Computed values

* Cr3 N7 Ti4 (space group C2/m): SevenNet-l3i5 (machine-learned potential) shear modulus (Hill average) 84.80 GPa, Young's modulus (Hill average) 225.9 GPa, Poisson's ratio (Hill average) 0.332, longitudinal speed of sound in a polycrystal 7.723 km/s, transverse speed of sound in a polycrystal 3.876 km/s, elastic Debye temperature 614.1 K
* bct Sn (space group I4/mmm): SevenNet-0 (machine-learned potential) (remark: doubtful: it relaxed to a cell whose proportions differ from the given one's by over 8%) shear modulus (Hill average) 3.89 GPa, Young's modulus (Hill average) 11.37 GPa, Poisson's ratio (Hill average) 0.461, longitudinal speed of sound in a polycrystal 2.752 km/s, transverse speed of sound in a polycrystal 0.743 km/s, elastic Debye temperature 83.17 K; vs measured: Sn (I41/amd): shear modulus = 17.2 GPa, longitudinal speed of sound = 3300 m/s (293 K), transverse speed of sound = 1609 m/s; Sn (tetragonal, I41/amd): Poisson's ratio = 0.33 (298 K); Sn (white, I41/amd): Debye temperature = 195 K; Sn (β, I41/amd): Young's modulus = 49.9 GPa (293 K)
* Fe2Co3Pt3 (space group R-3m): EAM (force field) shear modulus (Hill average) 75.12 GPa, Young's modulus (Hill average) 205.9 GPa, elastic constant C11 399.6 GPa, elastic constant C12 212.5 GPa, elastic constant C13 184.7 GPa, elastic constant C33 421.5 GPa
* Au1 Ni2 Pb1 (space group Fm-3m): MACE-MPA-0 (machine-learned potential) shear modulus (Hill average) 16.67 GPa, Young's modulus (Hill average) 47.76 GPa, elastic constant C11 121.8 GPa, elastic constant C12 116.0 GPa, elastic constant C44 42.60 GPa, Poisson's ratio (Hill average) 0.432
* Cr3 Fe1 O6 (space group R3): rigid-ion Morse (force field) shear modulus (Hill average) 114.8 GPa, Young's modulus (Hill average) 296.2 GPa, elastic constant C11 390.9 GPa, elastic constant C12 167.0 GPa, elastic constant C13 163.9 GPa, elastic constant C33 350.8 GPa
* Be1 S3 Se1 Zn3 (space group P3m1): PET-OMat-S (machine-learned potential) shear modulus (Hill average) 35.03 GPa, Young's modulus (Hill average) 89.71 GPa, elastic constant C11 112.0 GPa, elastic constant C12 47.08 GPa, elastic constant C13 36.65 GPa, elastic constant C33 150.2 GPa
* tausonite (SrTiO3): DFT-PBE shear modulus (Hill average) 108.7 GPa, Young's modulus (Hill average) 268.6 GPa, elastic constant C11 312.5 GPa, elastic constant C12 97.52 GPa, elastic constant C44 109.5 GPa; vs measured: shear modulus = 117 GPa (cubic perovskite), Young's modulus = 267 GPa, C11 = 316 GPa (cubic perovskite), C12 = 102.5 GPa (cubic, single crystal), C44 = 121.5 GPa (cubic, single crystal, 298 K)
* ZrSiO4 (space group P-421m): r2SCAN+D3(BJ)-ATM shear modulus (Hill average) 109.6 GPa, Young's modulus (Hill average) 285.5 GPa, elastic constant C11 321.4 GPa, elastic constant C12 177.8 GPa, elastic constant C13 163.3 GPa; vs measured: ZrSiO4 (phase not stated): Young's modulus = 195 GPa (298 K); ZrSiO4 (zircon, I41/amd): shear modulus = 98.5 GPa (293 K, resonant ultrasound spectroscopy)
* BeHg2Mg2Te5 (space group R3m): PET-OMAD-S (machine-learned potential) shear modulus (Hill average) 12.53 GPa, Young's modulus (Hill average) 34.04 GPa, elastic constant C11 56.45 GPa, elastic constant C12 30.28 GPa, elastic constant C13 28.49 GPa, elastic constant C33 74.44 GPa
* Pd2 Pr1 Sb2 (space group I4/mmm): MACE-MPA-0 (machine-learned potential) shear modulus (Hill average) 22.49 GPa, Young's modulus (Hill average) 61.70 GPa, elastic constant C11 100.5 GPa, elastic constant C12 66.05 GPa, elastic constant C13 67.59 GPa, elastic constant C33 122.8 GPa
* body-centered tetragonal ZnO: DFT-PBEsol shear modulus (Hill average) 33.61 GPa, Young's modulus (Hill average) 93.03 GPa, elastic constant C11 154.4 GPa, elastic constant C12 105.5 GPa, elastic constant C13 121.7 GPa; vs measured: ZnO (P63mc): shear modulus = 44.3 GPa; ZnO (wurtzite, P63mc): Young's modulus = 124 GPa (Voigt average from measured single-crystal stiffnesses)
* rock-salt LaTe: MACE-MPA-0 (machine-learned potential) shear modulus (Hill average) 23.75 GPa, Young's modulus (Hill average) 62.30 GPa, elastic constant C11 139.7 GPa, elastic constant C12 12.83 GPa, elastic constant C44 10.53 GPa, Poisson's ratio (Hill average) 0.312
* Ba1 O6 Sr1 Zr2 (space group I-42m): rigid-ion Morse (force field) shear modulus (Hill average) 97.78 GPa, Young's modulus (Hill average) 243.2 GPa, elastic constant C11 252.7 GPa, elastic constant C12 99.58 GPa, elastic constant C13 87.89 GPa, elastic constant C33 387.4 GPa
* Au2 Mg1 P1 (space group Cmcm): MACE-MPA-0 (machine-learned potential) (remark: doubtful: it relaxed to a cell whose proportions differ from the given one's by over 8%) shear modulus (Hill average) 18.16 GPa, Young's modulus (Hill average) 49.09 GPa, highest zone-centre vibration of the computed cell 233.7 cm⁻¹, Poisson's ratio (Hill average) 0.352, longitudinal speed of sound in a polycrystal 2.851 km/s, transverse speed of sound in a polycrystal 1.364 km/s
* Al1 N3 Sc1 Y1 (space group P3m1), in the unit cell of YScGaN3: DFT-r2SCAN shear modulus (Hill average) 100.4 GPa, Young's modulus (Hill average) 253.8 GPa, elastic constant C11 330.0 GPa, elastic constant C12 119.0 GPa, elastic constant C13 77.05 GPa
* Ag7 Li1 (space group Fm-3m), in the unit cell of LiPd7: GFN1-xTB (tight binding) shear modulus (Hill average) 57.50 GPa, Young's modulus (Hill average) 160.1 GPa, elastic constant C11 290.8 GPa, elastic constant C12 224.9 GPa, elastic constant C44 83.49 GPa, Poisson's ratio (Hill average) 0.392
* Fe4Co3Ni (space group Cmmm): MACE-MPA-0 (machine-learned potential) shear modulus (Hill average) 87.67 GPa, Young's modulus (Hill average) 228.9 GPa, Poisson's ratio (Hill average) 0.305, longitudinal speed of sound in a polycrystal 6.194 km/s, transverse speed of sound in a polycrystal 3.279 km/s, elastic Debye temperature 480.9 K
* low cristobalite (SiO2): MACE-MPA-0 (machine-learned potential) shear modulus (Hill average) 40.31 GPa, Young's modulus (Hill average) 68.19 GPa, elastic constant C11 55.34 GPa, elastic constant C12 7.17 GPa, elastic constant C13 -4.15 GPa, elastic constant C33 49.54 GPa; vs measured: shear modulus = 39.1 GPa (low cristobalite), Young's modulus = 65 GPa (low cristobalite, 296 K), C11 = 59.4 GPa (single crystal, Brillouin scattering), C12 = 3.8 GPa (single crystal, Brillouin scattering), C13 = -4.4 GPa (Brillouin scattering), C33 = 42.4 GPa (Brillouin scattering)
* Cd3 S4 Sn1 (space group Pm-3m): PET-OMAD-S (machine-learned potential) shear modulus (Hill average) 31.99 GPa, Young's modulus (Hill average) 83.85 GPa, Poisson's ratio (Hill average) 0.310, longitudinal speed of sound in a polycrystal 4.434 km/s, transverse speed of sound in a polycrystal 2.325 km/s, elastic Debye temperature 282.9 K
* Mo1 Ru1 Ti2 (space group P4/mmm): MACE-MPA-0 (machine-learned potential) shear modulus (Hill average) 56.68 GPa, Young's modulus (Hill average) 153.0 GPa, elastic constant C11 310.7 GPa, elastic constant C12 115.8 GPa, elastic constant C13 96.17 GPa, elastic constant C33 292.2 GPa
* O10 Pd1 Pt1 Te4 (space group P-1): rVV10 shear modulus (Hill average) 27.67 GPa, Young's modulus (Hill average) 69.06 GPa, Poisson's ratio (Hill average) 0.248
* Al3 As2 P1 (space group P3m1), in the unit cell of Ga3PAs2: GFN1-xTB (tight binding) shear modulus (Hill average) 27.58 GPa, Young's modulus (Hill average) 68.01 GPa, elastic constant C11 84.54 GPa, elastic constant C12 25.30 GPa, elastic constant C13 18.59 GPa, elastic constant C33 88.21 GPa
* As1 Ga1 In1 P1 (space group Pmm2): DFT-PBEsol shear modulus (Hill average) 36.45 GPa, Young's modulus (Hill average) 92.66 GPa
* PbGeSi6 (space group P3m1): PET-MAD-S 1.6 (machine-learned potential) shear modulus (Hill average) 41.65 GPa, Young's modulus (Hill average) 104.6 GPa, elastic constant C11 128.8 GPa, elastic constant C12 45.51 GPa, elastic constant C13 34.50 GPa, elastic constant C33 158.0 GPa
* hexagonal-diamond Ge (space group P63/mmc): DFT-PBEsol (remark: doubtful) shear modulus (Hill average) 46.25 GPa, Young's modulus (Hill average) 112.9 GPa, elastic constant C11 141.4 GPa, elastic constant C12 39.65 GPa, elastic constant C13 25.57 GPa, elastic constant C33 142.7 GPa; vs measured: Ge (Fd-3m): shear modulus = 56.4 GPa (isotropic-solid value), Young's modulus = 128 GPa
* C1 Nb1 (space group P-6m2): MACE-MPA-0 (machine-learned potential) shear modulus (Hill average) 81.59 GPa, Young's modulus (Hill average) 226.6 GPa, elastic constant C11 469.5 GPa, elastic constant C12 272.0 GPa, elastic constant C13 247.5 GPa, elastic constant C33 583.9 GPa; vs measured: C1 Nb1 (B1, Fm-3m): shear modulus = 188 GPa (300 K); C1 Nb1 (Fm-3m): Young's modulus = 580 GPa
* CsSnI2Br perovskite (space group P4/mmm): DFT-PBEsol shear modulus (Hill average) 8.68 GPa, Young's modulus (Hill average) 22.65 GPa, elastic constant C11 46.31 GPa, elastic constant C12 4.43 GPa, elastic constant C13 6.00 GPa, elastic constant C33 48.56 GPa
* rock-salt SnTe (space group Fm-3m): DFT (LDA) shear modulus (Hill average) 33.23 GPa, Young's modulus (Hill average) 82.06 GPa, elastic constant C11 149.7 GPa, elastic constant C12 2.47 GPa, elastic constant C44 18.24 GPa, Poisson's ratio (Hill average) 0.235; vs measured: shear modulus = 20.8 GPa (isotropic average of measured elastic constants), Young's modulus = 51.2 GPa (ultrasonic pulse echo), C11 = 109.3 GPa (298 K), C12 = 2.1 GPa (cubic, 293 K), C44 = 9.69 GPa (298 K), Poisson's ratio = 0.3 (ultrasonic pulse echo)
* Ba2 O6 Sn1 Ti1 (space group P4/mmm): MACE-MPA-0 (machine-learned potential) shear modulus (Hill average) 89.69 GPa, Young's modulus (Hill average) 223.1 GPa, elastic constant C11 254.5 GPa, elastic constant C12 87.31 GPa, elastic constant C13 89.51 GPa, elastic constant C33 264.4 GPa
* Ga4 Se3 Te1 (space group P3m1): PET-OMAD-S+D3(BJ) (machine-learned potential) shear modulus (Hill average) 22.08 GPa, Young's modulus (Hill average) 55.34 GPa, elastic constant C11 88.25 GPa, elastic constant C12 27.41 GPa, elastic constant C13 15.83 GPa, elastic constant C33 54.25 GPa
* Yb3SnO (space group Pm-3m), on the lattice of Sr3SnO: DFT-PBEsol shear modulus (Hill average) 27.66 GPa, Young's modulus (Hill average) 52.32 GPa, elastic constant C11 40.83 GPa, elastic constant C12 3.19 GPa, elastic constant C44 35.79 GPa
* F6 Na1 P1 (space group R-3): DFT (LDA) shear modulus (Hill average) 18.49 GPa, Young's modulus (Hill average) 48.87 GPa, elastic constant C11 76.59 GPa, elastic constant C12 27.59 GPa, elastic constant C13 32.70 GPa